First-principles data

| crystal | space group | method | bulk modulus [GPa] | experiment |
|---|---|---|---|---|
| LuIn3 | Pm-3m | r2SCAN meta-GGA | 62 | - |
| tetragonal Co2NiPt | P4/mmm | DFT (PBEsol) | 241 | - |
| o-HfO2 | Pca21 | MACE-MPA-0 (machine-learned potential) | 208 | HfO2 (PbCl2 type, Pnma): bulk modulus = 340 GPa |
| tetragonal ClLaS4Sc2 | P4/mmm | r2SCAN meta-GGA | 59 | - |
| monoclinic GeMo3NbSi3 | Pm | PET-OMat-S (machine-learned potential) | 183 | - |
| Li3NbS4 | P-43m | PET-OMat-S (machine-learned potential) | 11 | - |
| S | Pmma | DFT (PBEsol) | 31 | S (Fddd): bulk modulus = 7.61 GPa (298 K) |
| Mn2CoFeGe2 | P-6m2 | MACE-MPA-0 (machine-learned potential) | 133 | - |
| rhombohedral Cr7Ta6 | R-3m | DFT (PBE) | 229 | - |
| Al4PN3 | P-43m | DFT (PBEsol) | 155 | - |
| cubic GeHfO4 | F-43m | PBE+U | 94 | GeHfO4 (I41/a): bulk modulus = 242 GPa |
| trigonal SSeSi | P3m1 | PET-OMat-S+D3(BJ) (machine-learned potential) | 46 | - |
| tetragonal Al3As2Sb | I-4m2 | DFT (PBEsol) | 65 | - |
| orthorhombic Ag2Te | Cmce | PET-OMAD-S (machine-learned potential) | 63 | Ag2Te (monoclinic beta-Ag2Te, P21/c): bulk modulus = 66.48 GPa (powder, 300 K, high-pressure XRD) |
| rhombohedral InO3Ti | R3c | PET-OMat-S (machine-learned potential) | 118 | - |
| rhombohedral AsSbSe2Te | R3m | PBE+D3(BJ) | 44 | - |
| low quartz (O2Si) | - | r2SCAN meta-GGA | 38 | bulk modulus = 37 GPa (quartz, 298 K) |
| cubic O2Ta | Pa-3 | MACE-MPA-0 (machine-learned potential) | 292 | - |
| hexagonal S2W | P63/mmc | PET-MAD-S 1.6+D3(BJ) (machine-learned potential) | 71 | bulk modulus = 61 GPa |
| cubic FeMn2Sn | Fm-3m | PET-OMat-S (machine-learned potential) | 140 | - |
| cubic double perovskite CoFeLa2O6 | - | PET-OMat-S (machine-learned potential) | 173 | - |
| monoclinic HfO8V3 | C2/m | PET-OMat-S (machine-learned potential) | 219 | - |
| cubic SiTa2 | Fm-3m | DFT (PBE) | 172 | - |
| bcc Fe | - | DFT (PBEsol) | 229 | bulk modulus = 168.3 GPa (bcc) |
| Sc3In2N5 | I4/mmm | PET-OMat-S (machine-learned potential) | 180 | - |
| rhombohedral ordered Ga0.5Al0.5As0.5Sb0.5 | R3m | DFT (PBEsol) | 61 | - |
| orthorhombic AlAsPTl | Pmm2 | BLYP | 47 | - |
| rocksalt GeSe | - | DFT-LDA | 70 | GeSe (Pnma): bulk modulus = 37.9 GPa |
| normal spinel O4SnZn2 | Fd-3m | r2SCAN meta-GGA | 174 | bulk modulus = 150 GPa (inverse cubic spinel, 300 K, high-pressure synchrotron powder XRD) |
| 1T-HfSe2 | P-3m1 | PBE+D3(BJ) | 37 | - |
| monoclinic AuCu3In4 | P2/m | PET-OMAD-S (machine-learned potential) | 80 | - |
| trigonal ordered Cd0.5Hg0.5S | P3m1 | DFT (PBE) | 52 | - |